Calculated properties

| Compound | Space group | System | Method | Result | expt. |
|---|---|---|---|---|---|
| gamma′-GaSe | - | - | rev-vdW-DF2 | V/N 25.0 Å³ per atom | GaSe (P63/mmc): volume 24.13 Å³/atom (diffraction) |
| Mg3Hf2 | R-3m, #166 | neutral interstitial Mg, magnesium-rich, 35 atoms/cell | GGA-PBEsol | formation enthalpy 2.51 eV | - |
| Zr4SnC2Sb | P-6m2 | neutral H interstitial, 32-atom cell, from the pure elements | PET-OMat-S (machine-learned potential) | formation enthalpy 0.20 eV | - |
| HfZr2MoN4 | P3m1 | Nb substituting for Hf, 1 in 4 | GGA-PBEsol | substitutional energy 0.84 eV | - |
| In7PAsSb5 | P1 | neutral In vacancy (site 2 of 7), 28-atom cell, from the pure elements | PET-OMat-S (machine-learned potential) | formation enthalpy 2.29 eV | - |
| TiCoPtAl | I-4m2, #119 | - | GGA-PBEsol | length of lattice vector a 3.903 Å; cell parameter along the c axis 7.030 Å | - |
| YbAl3B4O12 | R32 | neutral Al vacancy, 40-atom cell | r²SCAN | average displacement of first-nearest-neighbor atoms away from the defect site 0.155 Å; maximum atomic displacement in the host lattice 0.208 Å | - |
| IrRuCo2Ni4Al8 | Fmm2, #42 | - | PET-OMat-S (machine-learned potential) | V/N 12.4 Å³ per atom | - |
| ZrNb5N6 | R32, #155 | neutral Nb vacancy (site 2 of 2), 48-atom simulation cell | r²SCAN | DOS near EF (about ±0.4 eV) 0.272 states/eV per atom | - |
| ordered Sc1.5In0.5HfN3 | Pm, #6 | neutral Hf vacancy (site 2 of 2), 24-atom simulation cell, with respect to the elemental phases | PET-MAD-S 1.6 (machine-learned potential) | formation enthalpy 3.24 eV | - |
| Mg2ZnN2 (100) | I4/mmm, #139 | t_film = 9.4 Å | HISS | calculated band gap 0.00 eV | - |
| La5Co2Sn | Fmmm | - | GGA-PBEsol | length of lattice vector a 11.04 Å; lattice parameter b 11.05 Å; cell parameter along the c axis 13.77 Å | - |